Simulation summary

formula  space group  theory  result  lab value
PbS<sub>2</sub> (lead(IV) sulfide)  I4/mcm, no. 140  HSE  calculated minimum direct band gap 1.36 eV  -
CuMgSbO<sub>4</sub>  Imma, no. 74  HSE  calculated minimum direct band gap 0.69 eV  -
TlNbO<sub>4</sub>  P2/c, no. 13  PBE0  calculated minimum direct band gap 4.53 eV; mass density 7.88 g/cm3; energy relative to competing phases -20 meV/atom  -
V2O3(SO4)2  P21/c  HSE  calculated minimum direct band gap 3.82 eV  -
ordered In<sub>0.5</sub>Ga<sub>0.5</sub>Sb<sub>0.5</sub>As<sub>0.5</sub>  P3m1, no. 156  HSE  calculated minimum direct band gap 0.45 eV; calculated E<sub>g</sub> (with SOC) 0.24 eV  -
RuPSe  P2<sub>1</sub>/c, no. 14  HSE  calculated minimum direct band gap 2.18 eV; calculated E<sub>g</sub> (with SOC) 2.01 eV  -
MgAl<sub>2</sub>Te<sub>4</sub>  R-3m, no. 166  HSE06+D3  calculated minimum direct band gap 1.67 eV; calculated E<sub>g</sub> (with SOC) 1.07 eV; mass density 4.77 g/cm3; energy relative to competing phases 24 meV/atom  -
Ca<sub>3</sub>MnN<sub>3</sub>  C2/m, no. 12  HSE  calculated minimum direct band gap 0.17 eV  -
InGa<sub>2</sub>AsTe<sub>2</sub>Se  Pmm2, no. 25  r2SCAN+rVV10  calculated minimum direct band gap 0.77 eV  -
ZnGeP<sub>2</sub> (zinc germanium phosphide)  Pna2<sub>1</sub>, no. 33  HSE  calculated minimum direct band gap 1.97 eV; calculated E<sub>g</sub> (with SOC) 1.71 eV  ZnGeP2 (I-42d): band gap 2.0 eV (single crystal, absorption edge and electroreflectance); ZnGeP2 (chalcopyrite, I-42d): smallest direct gap 2.37 eV (298 K)
Rb<sub>2</sub>CaSnO<sub>4</sub>  Pbcm, no. 57  HSE  calculated minimum direct band gap 4.34 eV  -
chalcopyrite-type BeSiP<sub>2</sub>  -  HSE06+D3  calculated minimum direct band gap 1.74 eV; mass density 2.57 g/cm3; energy relative to competing phases -150 meV/atom  -